How well do first-principles methods describe TmAg2In (Fm-3m)?

### Lattice constant a
| source | value | notes |
|---|---|---|
| measured | 6.867 Å | powder |
| PBEsol | 6.893 Å | calculated |

### Volume
| source | value | notes |
|---|---|---|
| measured | 20.24 Å³/atom | diffraction |
| r²SCAN | 20.37 Å³/atom | calculated |
| PET-OMat-S (machine-learned potential) | 20.85 Å³/atom | calculated |
| PBEsol | 20.47 Å³/atom | calculated |
| PBE | 20.96 Å³/atom | calculated |
| PBE+U | 21.91 Å³/atom | calculated |
| r2SCAN+rVV10 | 20.56 Å³/atom | calculated |
| MACE-MPA-0 (machine-learned potential) | 20.97 Å³/atom | calculated |